rhombohedral TaCu in R-3m, +0.75% (0001) biaxial strain
functional: WC
calculated energy band gap: 0.00 eV

trigonal YLuAl2O6 in P-3m1, -2.4% (0001) biaxial strain
functional: HSE06@PBE
calculated energy band gap: 5.80 eV

rhombohedral CsPbF3
functional: DFT-PBEsol
calculated energy band gap: 3.30 eV

GeSi2N4 in P21/m, +1% uniaxial strain along [001], other dimensions held
functional: GFN1-xTB (tight binding)
calculated energy band gap: 3.52 eV

bixbyite Al2O3 in Ia-3
functional: DFT (LDA)
calculated energy band gap: 5.13 eV
experimental value: Al2O3 (sapphire, R-3c): band gap = 9.0 eV

InScO3 in P63/mmc
functional: PW91
calculated energy band gap: 2.21 eV

HfZr3O8 in P1, +3% uniaxial strain along [001]
functional: GW (G0W0 from PBE)
calculated energy band gap: 5.31 eV

cubic KF in Fm-3m, -2% uniaxial strain parallel to [001]
functional: GW (G0W0 from LDA)
calculated energy band gap: 10.24 eV
experimental value: unstrained KF (Fm-3m): band gap = 10.9 eV

monoclinic Hf3NbN4 in C2/m, +1.2% (010) biaxial strain
functional: DFT-PBE
calculated energy band gap: 0.00 eV

trigonal SnGe5Si2 in P3m1
functional: DFT-PBE
calculated energy band gap: 0.00 eV

trigonal MgZnO2 in P3m1, +1% (11-20) biaxial strain
functional: HSE06@PBE
calculated energy band gap: 3.50 eV
experimental value: MgZnO2 (alloy, P63mc): band gap = 4.5 eV (film)

rhombohedral Al2PAs in R3m, +2.4% (0001) biaxial strain
functional: DFT-PBEsol
calculated energy band gap: 1.24 eV

orthorhombic K2PbO3 in Cmcm
functional: HSE06@PBE
calculated energy band gap: 2.67 eV

trigonal Se, under uniaxial strain of +1.6% in the [11-20] direction, other dimensions fixed
functional: PBE+D3(BJ)
calculated energy band gap: 0.48 eV
experimental value: unstrained Se (P3121): band gap = 1.8 eV (298 K)

rhombohedral BaSrTi2O6 in R3m, -1% (0001) biaxial strain
functional: RPBE
calculated energy band gap: 2.03 eV
experimental value: Ba0.5Sr0.5TiO3 (alloy, Pm-3m): optical gap = 3.2 eV (film, spin-coated at 8000 rpm on Si(100), annealed 850 C, reflectance Tauc plot)

SnGe7 in Amm2, -1% uniaxial strain along [100]
functional: GFN1-xTB (tight binding)
calculated energy band gap: 0.00 eV
experimental value: SnGe7 (alloy, Fd-3m): band gap = 0.49 eV (film, 4 K, photoluminescence peak)